First-principles data

crystal  symmetry  case  observed  method  remark  calculated E$_{gap}$ [eV]
SnCdLi$_2$S$_4$  I-42m, no. 121  -3% biaxial strain in the (001) plane  unstrained SnCdLi2S4 (orthorhombic, Pmn21): band gap 3.26 eV  HSE06  -  3.06
ZrPd2Au  Fmmm  -  -  r²SCAN+D3(BJ)  -  0.00
RbK3Zn2As2H2  Pm  -1.2% uniaxial strain along [001]  -  evGW@r²SCAN  -  3.22
NiRaBr$_6$  R-3m, no. 166  -  -  SCAN  -  0.00
Li$_2$SiS$_3$  Cmc2$_1$, no. 36  at 4 GPa  -  DSH  -  5.03
Y$_2$CdSiO$_6$  R-3, no. 148  on the lattice of CdLa2SiO6  -  sX-LDA  -  4.44
Sc3InN4  Pmmm  +2.4% biaxial strain in the (010) plane  -  HSE06  -  1.75
In4AlP5  Imm2  -  Al0.2In0.8P (P63mc): band gap 1.8 eV (nanostructure, 300 K, broad cathodoluminescence peak assigned to the shell)  rev-vdW-DF2  -  0.87
Nb$_2$TaN$_3$  P6$_3$/mmc, no. 194  -  -  HISS  -  0.00
chalcopyrite CuBS$_2$  -  +3% biaxial strain in the (110) plane  unstrained CuBS2 (I-42d): band gap 3.61 eV (powder, UV-Vis diffuse reflectance)  GW (G0W0@HSE06)  -  2.91
LaSF  P-6m2, no. 187  on the lattice of LaSeF  unstrained LaSF (P4/nmm): band gap 2.71 eV (powder, diffuse reflectance)  HSE06  -  2.67
GaLaSe$_2$  P2$_1$, no. 4  +2% biaxial strain in the (001) plane  -  HSE06  -  1.11
Ga$_2$S$_2$Te  Cc, no. 9  -  -  evGW0@PBEsol  -  2.96
ZnMgS$_2$  P3m1, no. 156  -1.2% biaxial strain in the (0001) plane  -  DD-RSH-CAM  -  4.45
CrGe2  I4/mmm  on the lattice of CrSi2  -  LAK  -  0.00
Ti$_4$N$_3$  Cmmm, no. 65  -2.25% uniaxial strain along [010], other dimensions held  -  HSE06  -  0.00
Sn2PbSi  P-6m2  -3% uniaxial strain along [0001], other dimensions held  -  r²SCAN+SOC  -  0.00
Si$_2$GeSn  Cm, no. 8  -  -  sX-LDA  -  0.00
Cd$_2$SrRbKS$_4$  Cm, no. 8  -  -  DSH  -  3.67
Al$_4$Cu  P-6m2, no. 187  -  -  HSEsol  -  0.00
SrTe  P6$_3$/mmc, no. 194  -  SrTe (Fm-3m): smallest direct gap 3.6 eV (optical spectroscopy)  GW (G0W0@r²SCAN)  -  3.23
4H-ZnS  -  -1% uniaxial strain along [0001]  unstrained ZnS (4H, P63mc): band gap 3.85 eV  GLLB-SC  doubtful: the result may owe much to the strain of another method's geometry  3.59
Al$_2$Ga$_4$P$_3$As$_3$  P-4m2, no. 115  +4.5% uniaxial strain along [100]  -  DD-RSH-CAM  -  1.66
Ti4GaSn  P-6m2  -1.5% biaxial strain in the (11-20) plane  -  HSE06  -  0.00
TiMnF$_6$  Fm-3m, no. 225  -  -  DD-r²SCANH  -  6.72
SnSrBa  F-43m, no. 216  -  -  LC-ωPBE  -  4.61
Al$_2$GaP$_3$  Imm2, no. 44  -  -  DSH  -  2.36
LiNa$_3$Te$_2$  P-4m2, no. 115  -  -  r2SCAN  -  2.88
In$_2$AlGaP$_2$Sb$_2$  Pm  -  -  HSE06  -  0.72
Nb8AsP7  Cmm2  +0.8% biaxial strain in the (010) plane  -  HSE12s  -  0.00
CoIr3Sb4Se4  R3  -  -  DD-r²SCANH  -  1.32
Al$_5$CoY  P4/mmm, no. 123  on the lattice of ScCoAl5  -  HSE06  -  0.00